DFT results

At the DFT-LDA level, NiAuZn2 intermetallic (space group No. 123) shows a density of states N(E) averaged over approximately E_F ± 0.4 eV of 0.382 states/eV per atom.

At the r2SCAN meta-GGA level, TaWN2 (space group P-6m2) shows a density of states N(E) averaged over approximately E_F ± 0.4 eV of 0.391 states/eV per atom.

According to PW91, SiMoN2 (space group No. 194) has a density of states N(E) averaged over approximately E_F ± 0.4 eV of 0.287 states/eV per atom.

According to DFT (PBEsol), NiMn intermetallic (space group No. 187) (remark: doubtful) has a density of states N(E) averaged over approximately E_F ± 0.4 eV of 1.509 states/eV per atom.

Measurements on Li (Im-3m) find a plasma energy of 6.4 eV (by fitting optical data). At the r2SCAN+D4 level, Li (space group Fm-3m) shows a density of states N(E) averaged over approximately E_F ± 0.4 eV of 0.440 states/eV per atom, an orientationally averaged unscreened plasma frequency of 6.941 eV and a product of resistivity and electron mean free path, averaged over directions of 9.338 10⁻¹⁶ Ω m².

According to DFT (PBE), zinc cadmium sulfide (ZnCdS2) (space group No. 59) (4:4 superlattice) has a density of states N(E) averaged over approximately E_F ± 0.4 eV of 0.090 states/eV per atom.

According to SCAN, Nb4AsP3 (space group No. 8) has a density of states N(E) averaged over approximately E_F ± 0.4 eV of 0.247 states/eV per atom.

According to DFT-LDA, TaNbS2Te2 (space group P3m1) (remark: doubtful: the average over energy may be far from the value at the Fermi level itself, and can even change the other way) has a density of states N(E) averaged over approximately E_F ± 0.4 eV of 0.749 states/eV per atom.

At the DFT (PBE) level, magnesium zinc cadmium arsenide (Mg4ZnCdAs4) (space group No. 115) (2:2 superlattice) (remark: doubtful: the k-mesh, or the interpolation on it, may be too coarse) shows a density of states N(E) averaged over approximately E_F ± 0.4 eV of 0.157 states/eV per atom.

According to DFT (PBE), PdNiZn2 intermetallic (space group No. 47) has a density of states N(E) averaged over approximately E_F ± 0.4 eV of 0.318 states/eV per atom.

According to WC, MnP-type palladium monogermanide (space group No. 62) has a density of states N(E) averaged over approximately E_F ± 0.4 eV of 0.280 states/eV per atom.

At the optB88-vdW level, hafnium zirconium molybdenum nitride (HfZr2MoN4) (space group No. 8) shows a density of states N(E) averaged over approximately E_F ± 0.4 eV of 0.481 states/eV per atom.

According to DFT (PBE), Mo2Ni2Cu2AlIr (space group No. 47) (2:2 superlattice) has a density of states N(E) averaged over approximately E_F ± 0.4 eV of 1.032 states/eV per atom.

At the DFT (PBEsol) level, AuCuPd intermetallic (space group No. 13) (2:2 superlattice) shows a density of states N(E) averaged over approximately E_F ± 0.4 eV of 0.415 states/eV per atom.

According to r2SCAN meta-GGA, Pd (space group Fm-3m) (remark: doubtful) has a density of states N(E) averaged over approximately E_F ± 0.4 eV of 1.549 states/eV per atom.

According to DFT-LDA, TaNb2C3 (space group Cm) has a density of states N(E) averaged over approximately E_F ± 0.4 eV of 0.758 states/eV per atom.

At the LAK level, Ti2SeS (space group Pmc21) (1 + 1 superlattice) (remark: doubtful: the average over energy may be far from the value at the Fermi level itself, and can even change the other way) shows a density of states N(E) averaged over approximately E_F ± 0.4 eV of 0.504 states/eV per atom.

According to vdW-DF-C09, WVSeSTe2 (space group No. 156) (2:2 superlattice) has a density of states N(E) averaged over approximately E_F ± 0.4 eV of 0.359 states/eV per atom, a spin polarization near the Fermi level of -24.47 % and a maximum local spin moment of 0.850 μB.

According to WC, zirconium titanium silicide (ZrTiSi2) (space group No. 26) (4:4 superlattice) (remark: doubtful: the average over energy may be far from the value at the Fermi level itself, and can even change the other way) has a density of states N(E) averaged over approximately E_F ± 0.4 eV of 0.380 states/eV per atom.

At the DFT (PBEsol) level, SnPbCSi (space group No. 6) (2:2 superlattice) shows a density of states N(E) averaged over approximately E_F ± 0.4 eV of 0.219 states/eV per atom.

At the PW91 level, Pd4BiAs2PBr4 (space group No. 1) (1:1 superlattice) shows a density of states N(E) averaged over approximately E_F ± 0.4 eV of 0.370 states/eV per atom.

At the DFT (PBE) level, cubic antiperovskite Cu3PdN shows a density of states N(E) averaged over approximately E_F ± 0.4 eV of 0.142 states/eV per atom.

At the r2SCAN+rVV10 level, MoWGe2Si2 (space group No. 99) (1:1 superlattice) shows a density of states N(E) averaged over approximately E_F ± 0.4 eV of 0.140 states/eV per atom.

At the DFT (PBE) level, Fe2Co2PdPtNi2 (space group No. 47) (2:2 superlattice) shows a density of states N(E) averaged over approximately E_F ± 0.4 eV of 0.766 states/eV per atom, a spin polarization near the Fermi level of -52.79 % and a maximum local spin moment of 2.942 μB.

At the r2SCAN+rVV10 level, TiSnS2TeSe (space group No. 156) (1:1 superlattice) shows a density of states N(E) averaged over approximately E_F ± 0.4 eV of 0.160 states/eV per atom.

At the revPBE level, BaPd2As2 (space group C2/m) shows a density of states N(E) averaged over approximately E_F ± 0.4 eV of 0.474 states/eV per atom.

According to r2SCAN meta-GGA, Pt2GeSi (space group Pmn21) has a density of states N(E) averaged over approximately E_F ± 0.4 eV of 0.248 states/eV per atom.

At the SCAN level, VWSi2C4 (space group No. 156) (1:1 superlattice) shows a density of states N(E) averaged over approximately E_F ± 0.4 eV of 0.419 states/eV per atom.

According to DFT (PBE), HfNbCN (space group No. 160) has a density of states N(E) averaged over approximately E_F ± 0.4 eV of 0.331 states/eV per atom.

According to WC, In4N2SbAs (space group No. 25) (1:1 superlattice) has a density of states N(E) averaged over approximately E_F ± 0.4 eV of 0.276 states/eV per atom.

According to DFT (PBE), NbWGe2Si2 (space group No. 65) has a density of states N(E) averaged over approximately E_F ± 0.4 eV of 0.287 states/eV per atom.

At the r2SCAN meta-GGA level, B31 rhodium germanide shows a density of states N(E) averaged over approximately E_F ± 0.4 eV of 0.416 states/eV per atom.